Computed values

vacancy-ordered double perovskite rubidium hexabromotellurate was studied in HSE, where its computed electronic band gap equals 2.39 eV. When it is measured, the optical gap is 2.0 eV (300 K, diffuse reflectance).
Within an optimally tuned hybrid with spin-orbit coupling, CsAgH2 (Fd-3m) is found to have a computed electronic band gap of 4.18 eV.
Within HSE, KBaBiWO6 (F-43m) is found to have a computed electronic band gap of 3.03 eV.
Lu2SeO6 (No. 150) was studied in HSE, where its computed electronic band gap equals 4.54 eV.
Within HSEsol, Ba3Ge7S17 (P1) is found to have a computed electronic band gap of 2.56 eV.
Rb2ZnSiS4 (No. 121) was studied in r2SCAN+rVV10, where its computed electronic band gap equals 3.80 eV.
Within r2SCAN+rVV10, Hf3O2Se2S2 (No. 164) is found to have a computed electronic band gap of 1.20 eV.
Within r²SCAN, Cu3Co2V2O10 (No. 164) is found to have a computed electronic band gap of 0.71 eV.